Simulation summary

Q: What does DFT-r2SCAN give for PtBeZn (#194)?
A: The average volume per atom is 12.4 Å³ per atom.

Q: What does r2SCAN+rVV10 give for SiF2 (Pnma)?
A: The mass density is 2.59 g cm⁻³ and the cohesive energy (E_coh) is 4.84 eV/atom.

Q: What does DFT-r2SCAN give for Tl2CdGeTe4 (#121)?
A: The optical dielectric constant is 11.97.

Task: estimate the r2SCAN+rVV10 result for CaIn2As2 (#194).
Answer: electron effective mass for density of states calculations 0.075 m0, lightest principal electron mass 0.05 m0, m*_e along the heaviest axis 0.106 m0, splitting between the lowest and next conduction bands at the conduction band minimum 1.07 eV, density of states effective mass of holes m_dh 0.288 m0 and smallest principal effective mass of holes 0.051 m0

Q: What does r2SCAN+rVV10 give for SnP2S6 (#43)?
A: The frequency of the lowest Γ-point optical mode is 35 cm-1 and the highest Γ-point phonon frequency including LO–TO splitting is 607 cm-1.

Q: What does DFT-r2SCAN give for LiPd4H5 (#87)?
A: The heat of formation is -0.20 eV/atom.

Q: What does r2SCAN+rVV10 give for LaIrC (P4/mmm)?
A: The current spin polarisation (positive for majority spin) is 0.0 %, the √⟨v_F²⟩ is 8.35 10⁵ m/s, the smallest unscreened plasma frequency for any polarisation direction is 3.42 eV, the resistivity–mean free path product is 12.0 10⁻¹⁶ Ω m², the best-axis ρλ product is 5.4 10⁻¹⁶ Ω m² and the resistivity × electron MFP, worst axis is 30.2 10⁻¹⁶ Ω m².

Q: What does DFT-HSE06 give for zirconium nitride chloride (#166)?
A: The computed E_g is 2.73 eV.
As measured, it has a band gap of 3.0 eV.

Task: estimate the DFT-PBE result for Sc3In (#225).
Answer: heat of formation -0.17 eV/atom

Q: What does r2SCAN+rVV10 give for magnesium hexafluorostannate (#148)?
A: The average volume per atom is 12.7 Å³ per atom.

Q: What does DFT-PBEsol give for potassium diiodoaurate (#127)?
A: The average volume per atom is 38.7 Å³ per atom.

Task: estimate the DFT-PBEsol result for ThMg3C (Cmcm).
Answer: heat of formation 0.06 eV/atom

Task: estimate the DFT-r2SCAN result for Nb3Co2Rh4B6 (P1).
Answer: average volume per atom 10.7 Å³ per atom

Task: estimate the a learned potential, at 300 K with vibrations, on a structure that the potential relaxed and DFT didn't result for sodium tetrafluoroborate (#180).
Answer: vibrationally corrected equilibrium volume at 300 K (machine learning interatomic potential) 14.05 Å³ per atom
When NaBF4 (Cmcm) is measured, the volume is 12.11 Å³/atom (diffraction).

Q: What does DFT-HSE06 give for copper(I) bromide (#129)?
A: The computed E_g is 2.61 eV.
Experimentally, CuBr (F-43m) has a band gap of 3.08 eV (direct).

Task: estimate the an independent-particle absorption spectrum (r2SCAN, shifted to HSE06's gap) result for RbPd2Se3 (P-3m1).
Answer: ion-clamped dielectric constant within the independent-particle approximation (IPA) 10.25, polarization anisotropy of the absorption onset 0.19 eV and computed absorption onset offset E_onset − E_g 0.12 eV

Q: What does at 0 K, r2SCAN give for Ba2ZrTiO6 (#38)?
A: The largest clamped electro-optic coefficient is 14.75 pm/V, the max. n³r^S is 149.0 pm/V and the constant-strain n³r normalised by the permittivity along the field for the most favourable direction is 3.55 pm/V.

Task: estimate the DFT-r2SCAN result for KNi2Se3 (#166).
Answer: heat of formation -0.64 eV/atom

Q: What does derived from G0W0@r2SCAN give for MgGe2Se2 (P-3m1) (start: r²SCAN)?
A: The computed absolute offset of the G₀W₀ energy gap E_g from 1.7 eV is 1.00 eV.

Q: What does DFT-HSE06 give for CsLi(N3)2 (#63)?
A: The computed E_g is 5.01 eV.

Q: What does r2SCAN+rVV10 give for klockmannite copper(II) selenide?
A: The transparency bandwidth above the lowest plasmon energy is 0.00 eV, the width of the photon-energy interval showing hyperbolic behaviour is 0.27 eV, the chroma C* is 18, the lightness L* is 63, the a* is -12 and the CIELAB b* is 13.

Q: What does DFT-r2SCAN give for neodymium niobate (#14) (remark: without LO-TO splitting)?
A: The highest phonon wavenumber at q = 0 (without LO–TO splitting) is 843 cm-1.

Q: What does r2SCAN+rVV10 give for indium oxyiodide (#59)?
A: The hole effective mass in the heaviest direction is 45.2 m0, the separation ΔE between the top valence band and the next lower band at the hole band edge is 0.15 eV, the smallest splitting between the lowest and next conduction bands near the conduction band minimum is 2.07 eV, the minimum splitting between the top two valence bands near the VBM is 0.00 eV and the mean in-plane effective mass of electrons m_e* is 0.24 m0.

Q: What does DFT-r2SCAN give for Ti3Ga5 (#47)?
A: The average volume per atom is 15.4 Å³ per atom.